Simulation summary

Formula & Symmetry & System & Functional & Remark & Result & expt. \\
\hline
tetragonal MgCu2O4 & I41/a & - & DFT-LDA & doubtful: it includes the strain energy of another functional's geometry & formation energy -1.4 eV/atom & - \\
monoclinic Te2O2SeS & Pm & - & rVV10 & doubtful: the cell and its end members may not have kept one structure & energy of mixing from TeOSe and TeOS in the P21/m structure 2.282 meV/atom & - \\
SnGe5Si2 & P3m1 & - & HSE & doubtful: it includes the strain energy of another functional's geometry & formation energy 0.1 eV/atom & - \\
rhombohedral CAl4Cl6O & R3m & - & r2SCAN+D3(BJ)-ATM & - & volume 26 Å³/atom & - \\
tetragonal CaFeMnP2 & I-4m2 & - & GGA-PBEsol & - & theoretical band gap 0.0 eV & - \\
monoclinic Hg3AsClI2 & Pm & - & HSE & - & theoretical smallest direct gap 1.082 eV; hole mass (harmonic mean over directions) 0.183 m_e & - \\
orthorhombic Ba4In5GaSi2 & Imm2 & - & PET-OMat-S (machine-learned potential) & - & volume 33 Å³/atom & - \\
trigonal RbCdIrCl6 & P312 & - & HISS & - & volume 30 Å³/atom & - \\
tetragonal ScAlN2 & P4/mmm & under biaxial strain of +2.4% in the (001) plane & SCAN & - & theoretical band gap 1.2 eV & - \\
triclinic ZnTlAlSe3Te & P1 & - & HSE & - & lattice constant a 5.717 Å; lattice constant b 5.742 Å; lattice constant c 7.113 Å; density 5.595 g/cm³; mean distance to the nearest neighbour 2.492 Å; shortest distance from Se to its first shell of neighbours 2.407 Å & - \\
delafossite CuGaO2 & R-3m & at 10 GPa & GGA-PBEsol & - & theoretical smallest direct gap 1.947 eV & CuGaO2 (Pna21) at ambient pressure: band gap = 1.47 eV (powder, diffuse reflectance absorption edge) \\
orthorhombic Gd2MnFe2 & Immm & under an applied pressure of 7.5 GPa & GGA-PBEsol & - & volume 16 Å³/atom & - \\